Simulation summary

Task: estimate the r2SCAN+U result for CuFeO2 (space group I213).
Answer: largest site-resolved magnetic moment 3.75 μB, J_s 0.00 T and min(E_non-FM) − E_FM -169 meV per magnetic atom
In the lab, CuFeO2 (delafossite, rhombohedral, R-3m) shows a saturation moment per atom of 1.25 μB (powder, in a saturating field, 8 K, pulsed-field magnetization). In the lab, CuFeO2 (R-3m) shows an ordered moment of 4.4 μB (for Fe, by neutron diffraction).

Task: estimate the r2SCAN result for CaTiVCoCu (space group P4/nmm).
Answer: largest site-resolved magnetic moment 1.59 μB, J_s 0.00 T, absolute spin polarisation at the Fermi level 0.00 % and min(E_non-FM) − E_FM -11 meV per magnetic atom

Q: What does r2SCAN+rVV10 give for ZnHfRuO6 (space group P-421m) (remark: the magnetic order is undecided)?
A: The largest site-resolved magnetic moment is 1.05 μB, the J_s is 0.23 T, the absolute spin polarisation at the Fermi level is 100 % and the min(E_non-FM) − E_FM is 2 meV per magnetic atom.

Q: What does r2SCAN give for Sc4Co3B4 (space group P6/mmm) (remark: the magnetic order is undecided)?
A: The largest site-resolved magnetic moment is 1.64 μB, the J_s is 0.00 T, the absolute spin polarisation at the Fermi level is 0.00 % and the min(E_non-FM) − E_FM is -2 meV per magnetic atom.

Q: What does r2SCAN+rVV10 give for Bi2CrSbS6 (space group Pmn21)?
A: The largest site-resolved magnetic moment is 2.75 μB, the J_s is 0.15 T and the min(E_non-FM) − E_FM is 2 meV per magnetic atom.

Task: estimate the PBEsol result for Ti3Cr2Mn3C3 (space group P4/mmm) (remark: the magnetic order is undecided).
Answer: largest site-resolved magnetic moment 1.89 μB, J_s 0.15 T and absolute spin polarisation at the Fermi level 3 %

Task: estimate the r2SCAN result for BaTaAg (space group Pmma) (remark: the magnetic order is undecided).
Answer: largest site-resolved magnetic moment 0.05 μB, J_s 0.01 T and absolute spin polarisation at the Fermi level 0.00 %

Q: What does r2SCAN+U give for AuCrF3 (space group Pmmn)?
A: The largest site-resolved magnetic moment is 2.41 μB, the J_s is 0.00 T, the absolute spin polarisation at the Fermi level is 0.00 % and the min(E_non-FM) − E_FM is -17 meV per magnetic atom.

Task: estimate the r2SCAN+U result for Ti3SiO6 (space group Pca21).
Answer: largest site-resolved magnetic moment 0.87 μB and J_s 0.00 T

Task: estimate the r2SCAN+rVV10 result for Cu2CoSe3 (space group I4/mmm).
Answer: largest site-resolved magnetic moment 1.64 μB, J_s 0.19 T, absolute spin polarisation at the Fermi level 3 % and min(E_non-FM) − E_FM 7 meV per magnetic atom

Q: What does r2SCAN give for Mn5SiO12 (space group Cmmm)?
A: The largest site-resolved magnetic moment is 2.39 μB, the J_s is 0.00 T and the min(E_non-FM) − E_FM is -49 meV per magnetic atom.

Q: What does r2SCAN give for TaMoFe4 (space group F-43m)?
A: The largest site-resolved magnetic moment is 2.53 μB, the J_s is 1.43 T, the absolute spin polarisation at the Fermi level is 6 % and the min(E_non-FM) − E_FM is 36 meV per magnetic atom.

Q: What does r2SCAN give for FePd3Si2 (space group P21/m) (remark: the magnetic order is undecided)?
A: The largest site-resolved magnetic moment is 2.17 μB, the J_s is 0.00 T, the absolute spin polarisation at the Fermi level is 0.00 % and the min(E_non-FM) − E_FM is -1 meV per magnetic atom.

Task: estimate the r2SCAN+rVV10 result for Rb2CrSe2 (space group Immm).
Answer: largest site-resolved magnetic moment 3.50 μB, J_s 0.00 T and min(E_non-FM) − E_FM -2 meV per magnetic atom

Q: What does r2SCAN+rVV10 give for YSnVS5 (space group C2/m) (remark: the magnetic order is undecided)?
A: The largest site-resolved magnetic moment is 1.66 μB, the J_s is 0.14 T, the absolute spin polarisation at the Fermi level is 2 % and the min(E_non-FM) − E_FM is 0.0 meV per magnetic atom.

Q: What does r2SCAN give for CaGeO4 (space group P212121) (remark: the magnetic order is undecided)?
A: The largest site-resolved magnetic moment is 0.33 μB, the J_s is 0.00 T and the min(E_non-FM) − E_FM is 0.0 meV per magnetic atom.